DFT results

PET-OMAD-S (machine-learned potential) run on rhombohedral Sb in R-3m, -1.5% biaxial strain in the (0001) plane finished: lowest optical phonon at the zone centre (negative if imaginary) = 100.1 cm⁻¹
PBEsol run on TiSi3O8 in R3m, no. 160, uniaxial [1-100] strain of -1.5% finished: mean transverse strain = 0.512 %
PBEsol run on ordered Mg0.25Zn0.75Te in I-42m, no. 121, uniaxial [110] strain of -0.8% finished: volume = 29.2 Å³ per atom
PBEsol run on ZrSnTe4 in Cmmm, no. 65 finished: volume = 33.5 Å³ per atom
PBEsol run on ordered Cd0.25Zn0.75S0.875Se0.125 in P3m1, no. 156, under biaxial strain of +0.8% in the (0001) plane (remark: doubtful) finished: mean in-plane stress, positive in tension = 1.030 GPa
PET-MAD-S 1.6 (machine-learned potential) run on Sb2Se2Te, sheet, +1.5% uniaxial strain in its plane, at right angles to a shortest lattice vector finished: energy relative to the unstrained cell = 1.150 meV/atom, uniaxial stress, positive in tension = 0.800 N/m
PET-OMAD-S (machine-learned potential) run on CoNiAl2 in P4/mmm, no. 123, under an applied pressure of 4.5 GPa (remark: without LO-TO splitting) finished: highest zone-center phonon frequency = 391 cm⁻¹
r²SCAN run on α-MoGe2, uniaxial [001] strain of +1% finished: longest distance from Ge to its first shell of neighbours = 3.098 Å, mean transverse strain = -0.227 %
PBE run on Al4ZrC4 in P-3m1, no. 164, uniaxial [1-100] strain of -3% finished: lattice constant a = 3.285 Å, lattice constant c = 22.18 Å, density = 3.882 g/cm³, mean distance to the nearest neighbour = 2.030 Å, shortest distance from Al to its first shell of neighbours = 1.930 Å, longest distance from Al to its first shell of neighbours = 2.224 Å [experiment: unstrained Al4ZrC4 (P-3m1): a = 3.325, c = 21.972 Å (X-ray powder diffraction)]
PET-OMat-S (machine-learned potential) run on B2 CoGa in Pm-3m, no. 221 (remark: without LO-TO splitting) finished: highest zone-center phonon frequency = 227 cm⁻¹
HSE06@PBE run on orthorhombic RuTe2 finished: calculated band gap = 0.93 eV [experiment: RuTe2 (Pa-3): band gap 0.39 eV (single crystal, optical absorption)]
PBEsol run on rock-salt HgSe in Fm-3m finished: density of states within about 0.2 eV of the Fermi level = 0.515 states/eV per atom, mean Fermi velocity = 6.902 10⁵ m/s, energy relative to the P3121 structure = 0.16 meV/atom
LDA run on bcc Fe in Im-3m, +1% biaxial strain in the (001) plane finished: volume = 10.5 Å³ per atom [experiment: unstrained Fe (Im-3m): volume 11.73 Å³/atom (diffraction)]
PBE run on AgTe3 in Im-3m, no. 229 finished: lattice constant a = 6.142 Å, density = 7.033 g/cm³, mean distance to the nearest neighbour = 3.071 Å
PBEsol run on SnWO5 in Pm, -3.6% uniaxial strain along [001], other dimensions held (remark: doubtful: the gap is so narrow that the bands may be inverted) finished: hole mass (harmonic mean over directions) = 2.131 m_e
vdW-DF run on Ga2YBN4 in Pm, no. 6 finished: mean electron effective mass = 0.23 electron masses
LDA run on In3P2As in P3m1, no. 156, (0001) biaxial strain, ε∥ = +2%, ε⊥ = 0 finished: energy relative to the unstrained cell = 9.210 meV/atom, mean in-plane stress, positive in tension = 2.931 GPa
MACE-MPA-0 (machine-learned potential) run on ZrMoSi4 in F222 (remark: without LO-TO splitting) finished: highest zone-center phonon frequency = 369 cm⁻¹
r²SCAN run on ordered Ti1.5Hf1.5N4 in Imm2, no. 44 finished: volume = 12.1 Å³ per atom
r²SCAN run on zinc-blende CdTe in F-43m, no. 216, uniaxial [001] strain of +1% finished: lowest optical phonon at the zone centre (negative if imaginary) = 135.9 cm⁻¹
r2SCAN+D3(BJ)-ATM run on ordered InTe0.25Se0.5S0.25 in P3m1, no. 156, P3m1 ordered phase, 0% dissimilar pairs finished: calculated band gap = 0.60 eV
optB88-vdW run on TiGeO4 in Cmmm, no. 65, under biaxial strain of -1.6% in the (001) plane finished: volume = 10.0 Å³ per atom
PBEsol run on orthorhombic MgGeN2 in Pna21 finished: calculated band gap = 2.59 eV [experiment: MgGeN2 (Pna21): band gap 4.28 eV (film, optical transmittance)]
PBE run on Cu2ZnPbS4 in I-4 finished: formation energy = -0.37 eV per atom
PBE+D3(BJ) run on ZrS2 in P-3m1, no. 164 finished: elastic constant C33 = 45.66 GPa, elastic constant C44 = 12.49 GPa, Poisson's ratio (Hill average) = 0.214
PBE+D3 run on In4SbBi3 in Pmma, no. 51, Pmma ordered phase, 50% dissimilar pairs (remark: doubtful: it includes the strain energy of another functional's geometry) finished: formation energy = -0.01 eV per atom
LDA (VWN) run on Gd3CSb in Pm-3m finished: largest spin moment on one atom = 6.942 μB
r²SCAN run on SnGeRhVTe6, sheet, ε_biax = +1.2% in plane finished: net magnetic moment = 0.20 μB per atom
PBE0@PBE run on CdSnSi2O7 in C2, +0.75% biaxial strain in the (001) plane finished: calculated smallest direct gap = 5.239 eV
PW91 run on TiSiC2 in P6_3mc, no. 186, uniaxial [1-100] strain of -1.5% finished: hole mass (harmonic mean over directions) = 0.531 m_e
HSE06@PBE run on LiI in Fm-3m, no. 225 finished: calculated smallest direct gap = 5.460 eV [experiment: band gap 6.0 eV]
PET-OMat-S (machine-learned potential) run on CrMoN2 in P-3m1, no. 164, under biaxial strain of -1.2% in the (0001) plane finished: volume = 9.1 Å³ per atom